Calculated properties

When orthorhombic copper monoxide (CuO) [Cmce] (+1% uniaxial deformation along [100], cell otherwise fixed) is calculated with GGA-PBEsol, the average DOS within approximately ±0.2 eV of the Fermi level is 0.774 states/eV per atom, the ΔE vs. the undeformed cell is 0.976 meV atom⁻¹ and the stress along the uniaxial loading direction (positive for tension) is 3.331 GPa.
When Hf2TiSiC4 [P3m1] (P3m1 order with 30% unlike pairs) is calculated with PET-OMat-S (machine-learned potential), the Debye temperature from elastic wave velocities is 366.9 K.
In the lab, unstrained CsPbBr3 (Pnma) shows a volume of 39.83 Å³/atom (diffraction). We ran GGA-PBEsol on beta-caesium lead bromide (under uniaxial strain of -2% in the [001] direction) and found that its V/N is 39 A^3/atom.
When cubic RhCoHgAl [F-43m] is calculated with MACE-MPA-0 (machine-learned potential), the lowest optical-branch frequency at the BZ center (negative for an imaginary mode) is 161.1 cm⁻¹.